{"formula": "layered hexagonal MgMoN2", "xc": "r2SCAN+rVV10", "largest eigenvalue of κ_lat (r2SCAN, phonon BTE, T = 300 K) [W/m·K]": 70.90}
{"formula": "orthorhombic CaTiO3 (001)", "xc": "DFT (r2SCAN)", "ionisation energy [eV]": 6.41}
{"formula": "Co2P2O7", "sg": "P21/c", "xc": "r2SCAN+U", "ΔHf [eV/atom]": -2.13}
{"formula": "Cu2TeBr", "sg": "I-42d, No. 122", "xc": "DFT (r2SCAN)", "density [g/cm^3]": 5.72, "ΔE vs. competing phases [meV atom⁻¹]": 68, "cohesive energy Ec [eV/atom]": 3.02, "DOS at EF [per eV per atom]": 0.88}
{"formula": "HfZrRu2", "sg": "Fm-3m", "xc": "Eliashberg theory (on r2SCAN's linear response, with PBEsol's spin-orbit correction)", "Sommerfeld coefficient γ (r2SCAN, SOC-corrected where applicable) [mJ/(mol K²)]": 2.15, "anisotropic Eliashberg Tc (r2SCAN, with any spin-orbit correction) [K]": 0.0, "λ": 0.13, "superconducting transition temperature from isotropic Eliashberg theory [K]": 0.0, "product λ⟨ω²⟩ of EPC constant and mean square phonon frequency in r2SCAN, with any SOC correction [meV²]": 62, "logarithmic average phonon frequency ω_log in r2SCAN, including any spin-orbit correction [meV]": 20.1}
{"formula": "Fe2WO6", "sg": "P4_2/mnm, No. 136", "case": "temperature: 300", "xc": "r2SCAN+U", "remark": "without scattering by spins", "largest principal value of the r2SCAN+U BTE lattice thermal conductivity tensor at 300 K [W/m·K]": 7.66, "directionally averaged isotopically pure lattice thermal conductivity κ_lat at 300 K from the Boltzmann transport equation with r²SCAN+U [W/m·K]": 7.42, "κL along a at 300 K (BTE, r2SCAN+U) [W/m·K]": 7.66, "r2SCAN+U phonon thermal conductivity in the b direction at 300 K from the Boltzmann transport equation [W/m·K]": 7.66, "κph ∥ c (300 K, BTE, r2SCAN with Hubbard U) [W/m·K]": 6.81}
{"formula": "Rb2Sb4S7", "sg": "P21/c", "xc": "DD-r2SCANH with spin-orbit coupling", "calculated E_gap [eV]": 2.07}
{"formula": "NiRh2Se4", "sg": "C2/m", "case": "(20-1) surface", "xc": "r2SCAN+rVV10", "γ_surf [J m⁻²]": 0.64}
{"formula": "Ru3Rh (0001)", "sg": "P6_3/mmc, No. 194", "xc": "DFT (r2SCAN)", "workfunction [eV]": 5.05}
{"formula": "ThRh3C", "sg": "Pm-3m, No. 221", "xc": "DFT (r2SCAN)", "ΔHf [eV/atom]": -0.44}
{"formula": "ordered Mg0.25Cd0.5Zn0.25Se (114)", "sg": "I-4, No. 82", "xc": "r2SCAN+rVV10", "γ_surf [J m⁻²]": 0.70}
{"formula": "wurtzite-derived Mg2PN3", "xc": "perturbation theory (r2SCAN)", "high-frequency dielectric constant ε∞ used in the AMSET calculation": 4.0}
{"formula": "BeZnSi2P4", "sg": "I-4", "case": "temperature: 300, grain: 20, mass of: P, mass: 74.9", "xc": "Boltzmann equation in r2SCAN, with P's mass set to 74.9", "wave-like tunneling fraction of the lattice thermal conductivity at 300 K from the Boltzmann transport equation in r2SCAN with the mass of one element altered [%]": 0.13, "four-phonon scattering fraction for heat-carrying modes at 300 K from the Boltzmann transport equation with r2SCAN and an altered atomic mass for one element [%]": 6.0, "phonon MFP at 50% κL accumulation at 300 K from the r2SCAN BTE with the atomic mass of one element modified [nm]": 466.5, "lattice thermal conductivity along the a axis at 300 K from the Boltzmann transport equation in r2SCAN with the atomic mass of one element changed [W/m·K]": 49.73, "b-axis lattice thermal conductivity at 300 K (BTE, r2SCAN) with the atomic mass of one element changed [W/m·K]": 49.73, "c-axis lattice thermal conductivity at 300 K from the Boltzmann transport equation in r2SCAN with the atomic mass of one element altered [W/m·K]": 47.61}
{"formula": "MgTc", "sg": "Pm-3m, No. 221", "xc": "DFT-LDA", "density [g/cm^3]": 6.78, "ΔE vs. competing phases [meV atom⁻¹]": 701, "DOS at EF [per eV per atom]": 1.94}
{"formula": "La4P3S", "sg": "Cmmm, No. 65", "xc": "DFT (r2SCAN)", "r2SCAN resistivity of a square wire of width 8 nm at 300 K, including any spin-orbit correction [uOhm cm]": 48.5, "r2SCAN Drude scattering time τ of electrons at 300 K, including any SOC correction [fs]": 19.0, "phonon contribution to the resistivity at 77 K from Ziman's formula with the r2SCAN functional and any spin-orbit coupling (SOC) correction [uOhm cm]": 2.92, "plasma frequency (r2SCAN, with any SOC correction) [eV]": 3.38, "phonon-limited TCR at 300 K (r2SCAN, including any SOC correction) [% per K]": 0.375, "ratio of the largest to the smallest principal resistivity": 1.03}
{"formula": "epsilon-Ag2V4O11", "sg": "C2/m", "xc": "r2SCAN+rVV10", "G [GPa]": 37, "Young's modulus (Y) [GPa]": 99}
{"formula": "Li2SeO4", "sg": "R-3", "xc": "DD-r2SCANH with spin-orbit coupling", "calculated E_gap [eV]": 9.03}
{"formula": "Cu2CdSnTe2Se2", "sg": "Fmm2", "xc": "Boltzmann equation in r2SCAN", "remark": "without scattering by electrons", "κph anisotropy ratio (max/min, 300 K, r2SCAN-BTE)": 1.22, "κ_lat along the lowest-conductivity axis (T = 300 K, BTE, r²SCAN) [W/m·K]": 3.64, "orientationally averaged κ_lat at 300 K from r2SCAN [W/m·K]": 4.13}
{"formula": "ferroelectric LiTaO3", "sg": "R3c", "case": "gap: HSE06, wavelength: 589, thickness: 500", "xc": "r2SCAN with independent particles and HSE06's gap, at long wavelengths", "static refractive index in the independent-particle approximation": 2.08, "independent-particle birefringence Δn in the long-wavelength limit": 0.022, "lab value": "refractive index 2.176 (single crystal, n0), size of the birefringence 0.002 (stoichiometric, negative sign)"}
{"formula": "Sb2AsTe", "sg": "R-3m, No. 166", "xc": "r2SCAN+rVV10", "bulk elastic modulus [GPa]": 65}
{"formula": "wurtzite-stannite Cu2ZnGeS4", "sg": "Pmn2_1, No. 31", "xc": "DFT (r2SCAN)", "density [g/cm^3]": 4.41, "ΔE vs. competing phases [meV atom⁻¹]": 6, "cohesive energy Ec [eV/atom]": 3.68, "lab value": "density 4.35 g/cm³ (orthorhombic wurtz-stannite, calculated from X-ray cell)"}
{"formula": "ScHf5Si4 (120)", "sg": "Amm2, No. 38", "xc": "DFT (r2SCAN)", "γ_surf [J m⁻²]": 2.10}
{"formula": "Li3Nb3TeO12", "sg": "R3, No. 146", "xc": "DFT (r2SCAN)", "static dielectric constant ε0": 44.3}
{"formula": "Mg2HgSe3", "sg": "Cc, No. 9", "case": "temperature: 300", "xc": "hybrid DFT (HSE06)", "c-axis lattice thermal conductivity at 300 K from the Boltzmann transport equation with HSE06 [W/m·K]": 2.06}
{"formula": "DySb3S6", "sg": "P2_1/m, No. 11", "xc": "r2SCAN+rVV10 with independent particles and HSE06's gap, where absorption reaches 1 per μm", "remark": "0.48 eV above the gap", "photon energy at which the absorption coefficient reaches 1 μm⁻¹ [eV]": 2.00}
{"formula": "Ba4Cu3Mn2O4S4", "sg": "Ibam, No. 72", "xc": "PBEsol+DMFT at 600 K", "relative change in resistivity for a tenfold reduction in the assumed scattering rate [%]": 84}
{"formula": "Ba2ZnS3", "sg": "Pnma, No. 62", "xc": "evGW0 from r2SCAN", "lowest direct quasiparticle bandgap at the evGW₀ level [eV]": 3.68, "lab value": "band gap 3.18 eV (powder, optical absorption spectrum)"}
{"formula": "ureyite (NaCrSi2O6)", "case": "(22-1) facet", "xc": "r2SCAN+U", "γ_surf [J m⁻²]": 1.28}
{"formula": "Sc7Co2Te2", "sg": "Imm2", "xc": "DFT (r2SCAN)", "ΔHf [eV/atom]": -0.59}
{"formula": "Mg2Co5B4", "sg": "Pbam", "xc": "DFT (r2SCAN)", "net spin moment [μB per atom]": 0.32}
{"formula": "AuTl8 (301)", "sg": "I4/mmm, No. 139", "xc": "DFT (r2SCAN)", "γ_surf [J m⁻²]": 0.30}
{"formula": "Bi2O2(SO3)", "sg": "Pc, No. 7", "case": "temperature: 300", "xc": "Boltzmann equation in the hybrid HSE06+D3", "HSE06 average phonon linewidth-to-frequency ratio at 300 K [%]": 25.0}